Simulation summary

We ran PBE+D3 on triclinic Mg4Si3GeN8 (space group No. 1) (remark: doubtful: it includes the strain energy of another functional's geometry) and found that its ΔH_f is -1.12 eV per atom.

When chalcopyrite copper gallium selenide (space group No. 122) is calculated with DFT (PBEsol), the ΔH_f is -0.46 eV per atom. As measured, it has a formation enthalpy of -316.6 kJ/mol.

When umangite (Cu3Se2) is calculated with vdW-DF-C09 (remark: doubtful: it includes the strain energy of another functional's geometry), the ΔH_f is 0.01 eV per atom. As measured, it has a formation enthalpy of -94.6 kJ/mol, or -0.1961 eV/atom (powder, 298.15 K, EMF).

We ran rev-vdW-DF2 on a nanosheet of monoclinic SnGeSe2 (space group No. 11) (1 ML) and found that its ΔH_f is -0.28 eV per atom.

We ran PET-OMat-S (machine-learned potential) on cubic Sc2ZnAl (space group No. 225) and found that its ΔH_f is -0.43 eV per atom.

We ran PBE+D3 on BiSb3STeSe4 (space group Cm) (remark: doubtful: it includes the strain energy of another functional's geometry) and found that its ΔH_f is -0.22 eV per atom.

We ran PW91 on a nanosheet of WVS4 (remark: doubtful: it includes the strain energy of another functional's geometry) and found that its ΔH_f is -0.85 eV per atom.

We ran RPBE on monoclinic Cu3In2AlO6 (space group No. 12) (remark: doubtful: it includes the strain energy of another functional's geometry) and found that its ΔH_f is -1.22 eV per atom.